Computed values

r2SCANh predicts that cubic yttrium scandium aluminum garnet (space group Ia-3d) has a calculated minimum direct band gap of 5.88 eV. When Y3Sc2Al3O12 (Ia-3d) is measured, the band gap is 6.0 eV (garnet, 298 K). B3LYP gives Tl4Ta2S11 (space group P-1) a calculated minimum direct band gap of 2.90 eV. an optimally tuned hybrid with spin-orbit coupling predicts that layered cesium antimony iodide (at the r2SCAN+rVV10 geometry) has a calculated minimum direct band gap of 2.28 eV. GLLB-SC gives orthorhombic CdLi2GeS4 (space group Pmn21) (with r2SCAN cell and atomic positions) a calculated minimum direct band gap of 4.09 eV. Measurements on it find an optical gap of 3.1 eV (diffuse-reflectance spectroscopy). r2SCAN0 gives orpiment (diarsenic trisulfide) (space group P21/c) (at the r2SCAN+rVV10 geometry) a calculated minimum direct band gap of 3.81 eV. Measurements on As2S3 (phase not stated) find a smallest direct gap of 2.9 eV (single crystal, 10 K, strong direct-transition edge, optical absorption). G0W0@r2SCAN+U predicts that calcite-type ferric borate (lattice parameters and atomic positions from r2SCAN+U) has a calculated minimum direct band gap of 4.26 eV. LAK gives cubic rubidium sulphide a calculated minimum direct band gap of 2.62 eV. G0W0@HSE06 predicts that orthorhombic ScSI (space group Pmmn) (at the r2SCAN+rVV10 geometry) has a calculated minimum direct band gap of 3.61 eV. optB88-vdW predicts that NaAsSe2 (space group Pbca) has a calculated minimum direct band gap of 1.02 eV. As measured, NaAsSe2 (Pc) has a band gap of 1.75 eV (powder, optical absorption edge). B3LYP gives orthorhombic palladium diselenide (space group Pbca) (with r2SCAN cell and atomic positions) (remark: it relaxed far from the starting structure) a calculated minimum direct band gap of 1.95 eV. r2SCANh predicts that orthorhombic zirconium triiodide (space group Pmmn) has a calculated minimum direct band gap of 1.14 eV. GGA-PBEsol gives 3R-ZrCl2 (space group R3m) a calculated minimum direct band gap of 1.55 eV. G0W0@PBE predicts that α-rhodium sesquioxide (with r2SCAN cell and atomic positions) has a calculated minimum direct band gap of 1.44 eV. Experimentally, Rh2O3 (III, Pbca) has a band gap of 1.2 eV. evGW0 gives orthorhombic perovskite strontium hafnate (space group Pnma) (with r2SCAN cell and atomic positions) a calculated minimum direct band gap of 6.86 eV. As measured, SrHfO3 (Pnma) has a band gap of 6.1 eV (film, spectroscopic ellipsometry). BEEF-vdW predicts that spinel cadmium chromium selenide (space group Fd-3m) has a calculated minimum direct band gap of 0.70 eV. When it is measured, the band gap is 1.16 eV (20 K). B3LYP predicts that zinc-blende boron nitride has a calculated minimum direct band gap of 10.92 eV. As measured, BN (hexagonal layered, P63/mmc) has a smallest direct gap of 6.36 eV (film, 300 K, photocurrent excitation spectroscopy). an optimally tuned hybrid with spin-orbit coupling predicts that palmierite-type barium orthovanadate (with r2SCAN cell and atomic positions) has a calculated minimum direct band gap of 6.29 eV. As measured, it has a band gap of 3.8 eV (powder, diffuse reflectance). r2SCANh predicts that ZnCo2O4 (space group Fd-3m) (on the r2SCAN+U structure) has a calculated minimum direct band gap of 3.18 eV. Experiment gives ZnCo2O4 (Fd-3m) an optical gap of 2.26 eV (film, optical transmission). DD-RSH-CAM with spin-orbit coupling predicts that rock-salt BaS (space group Fm-3m) (on the r2SCAN+rVV10 structure) has a calculated minimum direct band gap of 3.93 eV. Measurements on it find a smallest direct gap of 3.94 eV (NaCl structure, 2 K, at X). HSEsol predicts that (NH4)6Sb4(SO4)3F12 (space group P3) has a calculated minimum direct band gap of 5.47 eV. HSEsol gives tetragonal TiCu2Rb2S4 (space group P42/mcm) a calculated minimum direct band gap of 3.01 eV. PBE0 predicts that alpha-cadmium phosphide (space group P42/nmc) (with r2SCAN cell and atomic positions) has a calculated minimum direct band gap of 1.27 eV. As measured, Cd3P2 (P42/nmc) has a band gap of 0.5 eV. G0W0@r2SCAN gives α-GeSe (space group Pnma) (on the r2SCAN+rVV10 structure) a calculated minimum direct band gap of 1.53 eV. Experiment gives it a smallest direct gap of 1.15 eV (single crystal, room-temperature absorption). DD-r2SCANH with spin-orbit coupling predicts that rock-salt strontium telluride (at the r2SCAN+rVV10 geometry) has a calculated minimum direct band gap of 3.60 eV. When it is measured, the smallest direct gap is 3.6 eV (optical spectroscopy). LC-ωPBE predicts that vacancy-ordered double perovskite rubidium hexabromostannate (at the r2SCAN+rVV10 geometry) has a calculated minimum direct band gap of 7.18 eV. PBE0 gives cubic cesium trichlorostannate a calculated minimum direct band gap of 1.95 eV. In experiments on it, the band gap is 2.83 eV (cubic perovskite, powder, 300 K, UV-visible diffuse reflectance). GGA-PBE gives tetragonal MoNa3O4Cl (space group P4/nmm) a calculated minimum direct band gap of 4.33 eV. HSE predicts that orthorhombic NaB15 (space group Imma) has a calculated minimum direct band gap of 0.49 eV. rVV10 predicts that hexagonal calcium zinc oxysulfide (space group P63mc) has a calculated minimum direct band gap of 2.51 eV. Experimentally, CaZnOS (P63mc) has a band gap of 4.27 eV (powder, diffuse reflectance). GGA-PBE predicts that RbTbSe2 (space group R-3m) (remark: 4f levels left out) has a calculated minimum direct band gap of 2.65 eV. HSE06, corrected for spin-orbit coupling gives cubic AgTlCs2Br6 (space group Fm-3m) a calculated minimum direct band gap of 0.13 eV. Measurements on it find a band gap of 0.95 eV. r2SCANh gives thenardite (anhydrous sodium sulfate) a calculated minimum direct band gap of 6.94 eV.